* green phase BaHo2CuO5: r2SCANh (remark: 4f levels left out) calculated minimum direct energy gap 3.00 eV
* half-Heusler ZrCoSb (F-43m, No. 216): DFT (r2SCAN) longitudinal sound speed 5.68 km s⁻¹, shear wave velocity 3.26 km s⁻¹, θ_Debye 406 K; vs expt.: longitudinal speed of sound 5.488 km/s (half-Heusler, ceramic), transverse speed of sound 3.192 km/s, Debye temperature 376 K (polycrystal, 96% dense, from elastic constants, from pulse-echo sound velocities)
* Cs2W3O9(TeO3) (P63, No. 173): revTPSS volume per atom 16 Å^3/atom; vs expt.: volume 16.03 Å³/atom (296 K, diffraction)
* lithium hexafluorozirconate (P-31m, No. 162): BLYP (remark: without LO-TO splitting) top zone-centre optical mode 546 1/cm
* alpha-molybdenum disilicide: rev-vdW-DF2 G (polycrystalline average) 181 GPa, E (polycrystalline average) 419 GPa, Poisson's ratio (polycrystalline average) 0.160, elastic modulus C11 396 GPa, elastic modulus C12 111 GPa, elastic modulus C13 87.6 GPa; vs expt.: shear modulus 166.5 GPa (tetragonal, about 96% dense, 6.041 g/cc), Young's modulus 407 GPa, Poisson's ratio 0.165 (tetragonal, about 95% dense, 5.991 g/cc), C11 417 GPa, C12 115 GPa (C11b, single crystal, 0 K values), C13 87.5 GPa (C11b, single crystal, 0 K values)
* SrIn2As2 (P63/mmc, No. 194): AM05 compression modulus 46 GPa
* cubic perovskite potassium trifluorozincate: r2SCAN0 G (polycrystalline average) 42.5 GPa, E (polycrystalline average) 110 GPa, Poisson's ratio (polycrystalline average) 0.292, elastic modulus C11 152 GPa, elastic modulus C12 56.1 GPa, elastic modulus C13 56.1 GPa; vs expt.: shear modulus 39.2 GPa (Voigt average of measured elastic constants), Poisson's ratio 0.289 (perovskite, 295 K, Hill average of measured single-crystal constants, ultrasonic pulse), C11 134.5 GPa, C12 52.7 GPa
* B2 RuGa (Pm-3m): r2SCANh spin moment at the Ru site 0.34 μ_B
* ZnSO4·7H2O (P212121): PBE+D3 G (polycrystalline average) 12.3 GPa, E (polycrystalline average) 32.2 GPa, Poisson's ratio (polycrystalline average) 0.312, elastic modulus C11 41.8 GPa, elastic modulus C12 22.7 GPa, elastic modulus C13 22.3 GPa
* B11 TiAg: vdW-DF2 lattice parameter a 2.985 angstrom, c-axis lattice parameter 8.490 angstrom; vs expt.: a = 4.11 Å (tP4)
* beta-magnesium silicide: hybrid DFT (HSE06) calculated minimum direct energy gap 2.54 eV; vs expt.: smallest direct gap 2.27 eV (antifluorite, E0 transition at k = 0, tentative assignment, electroreflectance)
* alpha-MnAs (P63/mmc): DFT (r2SCAN) spin moment at the Mn site 3.74 μ_B; vs expt.: ordered moment 3.5 μB (NiAs type, powder, for Mn, 130 K, magnetic form factor extrapolated to zero scattering vector, neutron diffraction)
* SiS2-type beryllium chloride: LAK lattice parameter a 5.169 angstrom, cell parameter along the b axis 9.641 angstrom, c-axis lattice parameter 5.242 angstrom; vs expt.: a = 5.285, b = 9.807, c = 5.227 Å (diffraction, on the paper's own axes)
* rock-salt barium selenide (Fm-3m, No. 225): revPBE+D3 total (electronic + ionic) dielectric constant 13; vs expt.: static permittivity 10.7
* 1T-platinum(IV) sulfide: optB88-vdW (remark: without LO-TO splitting) top zone-centre optical mode 324 1/cm; vs expt.: PtS2 (P-3m1): highest zone-centre phonon 343 cm⁻¹ (film, Raman)
* BiCdO2Cl (P21/m, No. 11): DFT (r2SCAN) calculated minimum direct energy gap 3.56 eV
* CsYTe3O8 (R-3, No. 148), single point on the r2SCAN geometry: HSE06 with spin-orbit coupling calculated minimum direct energy gap 4.70 eV
* rutile SnO2 (P42/mnm): SCAN (remark: without LO-TO splitting) top zone-centre optical mode 767 1/cm; vs expt.: highest zone-centre phonon 776 cm⁻¹ (rutile, B2g Raman)
* α′-NaV2O5, lattice parameters and atomic positions from r2SCAN+U: r2SCAN+U with independent particles and HSE06's gap high-frequency dielectric constant 6.13; vs expt.: electronic permittivity 7.7 (single crystal, along b, 300 K, oscillator fit to infrared reflectivity)
* helvite (Be3Mn4Si3O12S): r2SCANh lattice parameter a 8.256 angstrom; vs expt.: a = 8.29 Å (helvite, approximate, natural mineral)
* B1 magnesium sulphide: revPBE compression modulus 70 GPa; vs expt.: bulk modulus 78.9 GPa (powder, high-pressure equation of state)
* tetragonal TlInSe2 (I4/mcm), on the r2SCAN+rVV10 structure: DD-r2SCANH with spin-orbit coupling calculated minimum direct energy gap 1.21 eV; vs expt.: smallest direct gap 1.36 eV (TlSe type, single crystal, forbidden direct transition fit, optical absorption)
* KNbO3 (Pm-3m): vdW-DF2 formation energy -2.9 eV atom⁻¹; vs expt.: KNbO3 (orthorhombic perovskite, Amm2): formation enthalpy -1336 kJ/mol (powder, 298 K, oxide melt solution calorimetry with thermochemical cycle)
* mullite-type Bi2Ga4O9: revTPSS compression modulus 91 GPa; vs expt.: bulk modulus 102 GPa (synchrotron powder XRD in diamond anvil cell)